When PtGe3Se3Te (space group P4/mmm) (-2% uniaxial strain along [110]) is calculated with PET-OMAD-S (machine-learned potential), the volume is 20.9 Å³/atom. We ran AM05+U on lithium zinc antimonide (LiZnSb) (space group P63mc) (uniaxially strained by +2.4% along [010], zero transverse strain) and found that its mean electron mass is 0.31 m_e. When AlN3Sc2 (space group P-3m1) (+1% strain applied along the [1-100] axis) is calculated with rSCAN, the energy relative to the unstrained cell is 1.138 meV/atom and the uniaxial stress, positive in tension is 3.717 GPa. When Mg3STe5Zn3 (space group P3m1) is calculated with HSE06 hybrid DFT, the computed band gap is 2.18 eV. When Ag3Cd2Eu (space group Cmmm) is calculated with SevenNet-0 (machine-learned potential) (remark: without LO-TO splitting), the top optical phonon is 159 cm-1. When MoTaS4 (space group P-6m2) is calculated with DFT (PBE), the density of states within about 0.2 eV of the Fermi level is 0.389 states/eV per atom. We ran r2SCAN meta-GGA on Pb3Co2Si4O14 (space group C2) and found that its largest spin moment on one atom is 2.930 μB. We ran DFT (PBE) on ordered Ge0.1Si0.9 (space group R3m) and found that its volume is 20.7 Å³/atom. When Br2CdF2K2 (space group P4/mmm) (using the K2CdF2I2 cell parameters) is calculated with r2SCAN+rVV10, the computed band gap is 3.77 eV. We ran DFT (PBEsol) on PdRuSi4 (space group P4/mmm) and found that its density of states within about 0.2 eV of the Fermi level is 0.366 states/eV per atom. We ran PBE0@PBE on ordered InP0.875As0.125 (space group R3) (uniaxially strained by -3.6% along [0001], zero transverse strain) (remark: doubtful: the step to a band edge, which was taken from another method's bands, may not hold here) and found that its computed band gap is 0.42 eV. When GeSi2 (space group Imm2) is calculated with Tersoff (force field), the volume is 20.8 Å³/atom. When O2PbSn (space group P4mm) is calculated with DFT-LDA (remark: without LO-TO splitting), the top optical phonon is 449 cm-1. When FeTe (space group Fm-3m) is calculated with SCAN (remark: not the ground state), the density of states within about 0.2 eV of the Fermi level is 2.075 states/eV per atom, the mean Fermi velocity is 2.096 10⁵ m/s, the spin polarisation near the Fermi level is -79.46 % and the largest spin moment on one atom is 3.061 μB. In experiments on FeTe (P4/nmm), the ordered moment is 2 μB (for Fe, approximate, slightly off-stoichiometric). When Ag2GaInO4 (space group P2/m) is calculated with DFT (PBEsol), the bulk modulus is 138 GPa. We ran HSE03 on cubic perovskite O3PbV (AFM stacking of FM (111) layers) and found that its net moment is 0.00 μB/atom. When Cs3F12In2Li2Rb (space group R3m) is calculated with DFT (PBEsol), the mean electron mass is 0.65 m_e. When ordered In0.5Al0.5N (space group R3m) is calculated with r2SCAN meta-GGA (remark: without LO-TO splitting), the top optical phonon is 736 cm-1. When ordered Na0.25Rb0.75H (space group Pmmm) is calculated with DFT (PBE), the mean electron mass is 0.49 m_e. We ran HSE06 hybrid DFT on S2SeTeZn4 (space group Cm) and found that its computed smallest direct gap is 1.962 eV. When TlLaAsCl (space group R3m) is calculated with DFT (PBEsol), the volume is 32.0 Å³/atom. When wurtzite cadmium(II) sulfide (space group P63mc) (-1.6% (0001) biaxial strain) is calculated with DFT-LDA, the volume is 24.0 Å³/atom. When unstrained CdS (P63mc) is measured, the volume is 25.12 Å³/atom (diffraction). We ran WC on a two-dimensional structure of tantalum(IV) selenide (TaSe2) and found that its density of states within about 0.2 eV of the Fermi level is 0.813 states/eV per atom. When MgZnO2 (space group P-4m2) (+1.5% biaxial strain in the (001) plane) is calculated with DFT (PBE), the lowest optical phonon at the zone centre (negative if imaginary) is 188.6 cm⁻¹ and the mean electronic relative permittivity is 3.792. We ran DFT (PBE) on Fe3Na3NiO8 (space group R-3m) (remark: doubtful: it includes the strain energy of another functional's geometry) and found that its energy of formation is -1.29 eV/atom. When Pb6S5Se (space group P-3m1) (under biaxial strain of +4.5% in the (0001) plane, other dimensions fixed) is calculated with r2SCAN meta-GGA, the hole mass (harmonic mean over directions) is 0.203 m_e. When FeGeSi3 (space group Pnma) is calculated with DFT (PBE), the largest spin moment on one atom is 0.330 μB. We ran WC on InN4ScY2 (space group R3m) (+2.4% (11-20) biaxial strain) and found that its mean electron mass is 0.34 m_e. When In2GaAlN4 (space group Pm) is calculated with r2SCAN meta-GGA, the volume is 13.2 Å³/atom. When SnTeZr (space group P4/nmm) is calculated with DFT (PBE), the lowest optical phonon at the zone centre (negative if imaginary) is 75.99 cm⁻¹. We ran DFT (PBEsol) on iron orthotantalate (FeTaO4) (space group F222) and found that its largest spin moment on one atom is 3.691 μB. Experimentally, FeTaO4 (P42/mnm) has an ordered moment of 2.96 μB (for Fe, 77 K). When CuAlNBr (space group I212121) (+1.6% biaxial strain in the (001) plane) is calculated with DFT (PBEsol), the lattice constant a is 4.914 Å, the lattice constant b is 4.972 Å, the lattice constant c is 10.79 Å, the density is 4.646 g/cm³, the mean distance to the nearest neighbour is 2.029 Å and the shortest distance from N to its first shell of neighbours is 1.840 Å.